DFT results

[DFT (r2SCAN)] MgZn₂S₂Te [No. 44], -2.4% strain applied along the [100] axis: volume per atom = 23 Å³ per atom
[MACE-MPA-0 (machine-learned potential)] In₄Al₂NP₅ [No. 6]: volume per atom = 22 Å³ per atom
[PET-OMat-S (machine-learned potential)] ordered CdS₀.₂₅Te₀.₇₅ [No. 12]: volume per atom = 27 Å³ per atom
[SevenNet-l3i5 (machine-learned potential)] CsScSe2 [R-3m]: volume per atom = 30 Å³ per atom
[r²SCAN+rVV10] CdBe3STe3 [R3m]: volume per atom = 23 Å³ per atom
[hybrid DFT (HSE06)] TiNiCuSi₂ [No. 119]: volume per atom = 13 Å³ per atom
[r²SCAN+SOC] KInS [No. 11], (001) in-plane biaxial strain of +2%: volume per atom = 31 Å³ per atom
[hybrid DFT (HSE06)] Pt₃Cd [No. 221]: volume per atom = 16 Å³ per atom
[DFT (PBEsol)] Hg₂Cd₃SSe₄ [No. 44]: volume per atom = 28 Å³ per atom
[DFT (PBEsol)] cubic antiperovskite Mg₃NSb, (001) in-plane biaxial strain of +0.8%: volume per atom = 17 Å³ per atom
[TPSS] SrMgZnAl2 [Imm2]: volume per atom = 22 Å³ per atom
[DFT (r2SCAN)] Sc3Tl2InS6 [C2/m]: volume per atom = 23 Å³ per atom
[DFT (r2SCAN)] ZrNbAs2 [P-6m2]: volume per atom = 19 Å³ per atom
[r²SCAN+rVV10] CaMnF₆ [No. 166]: volume per atom = 11 Å³ per atom
[DFT (r2SCAN)] TiNbCu2 [P4/mmm]: volume per atom = 14 Å³ per atom
[DFT (LDA)] Si₃Ge₂Sn [No. 119], +2.4% strain applied along the [001] axis: volume per atom = 23 Å³ per atom
[DFT (r2SCAN)] CaNb₂O₆ [No. 12], (001) in-plane biaxial strain of +0.5%: volume per atom = 14 Å³ per atom; vs expt.: unstrained CaNb2O6 (Pbcn): volume 12.41 Å³/atom (diffraction)
[vdW-DF-cx] IrAu3 [Pm-3m]: volume per atom = 17 Å³ per atom
[PET-OMat-S (machine-learned potential)] In2BiS [R-3m]: volume per atom = 27 Å³ per atom
[hybrid DFT (HSE06)] ordered Zr₀.₅Ti₂.₅Sn [No. 139]: volume per atom = 19 Å³ per atom
[DFT (r2SCAN)] hcp Hf: volume per atom = 22 Å³ per atom; vs expt.: volume 22.38 Å³/atom (diffraction)
[revTPSS] SrAg2S2 [P-3m1]: volume per atom = 22 Å³ per atom
[r²SCAN-L] ZrNbMo [I4mm]: volume per atom = 19 Å³ per atom
[hybrid DFT (HSE06)] PdNiSn₄ [No. 123], under 2 GPa pressure: volume per atom = 21 Å³ per atom
[hybrid DFT (HSE06)] Sc₂NiSb [No. 38]: volume per atom = 20 Å³ per atom
[DFT (PBEsol)] Ta₂MoIr [No. 123]: volume per atom = 16 Å³ per atom
[optB86b-vdW] PbS [P21/m], at 3 GPa: volume per atom = 27 Å³ per atom; vs expt.: PbS (Fm-3m) at ambient pressure: volume 26.15 Å³/atom (diffraction)
[MACE-MPA-0 (machine-learned potential)] TaAu [P4/nmm]: volume per atom = 18 Å³ per atom
[AM05] wurtzite AlP, under 3 GPa pressure: volume per atom = 20 Å³ per atom
[mBEEF] TiOsIrIn [No. 216]: volume per atom = 15 Å³ per atom
[DFT (LDA)] KInS₂ [No. 119]: volume per atom = 24 Å³ per atom; vs expt.: KInS2 (C2/c): volume 27.91 Å³/atom (diffraction)
[DFT (PBEsol)] Ba₂SiO₄ [No. 139]: volume per atom = 14 Å³ per atom; vs expt.: Ba2SiO4 (Pnma): volume 15.84 Å³/atom (diffraction)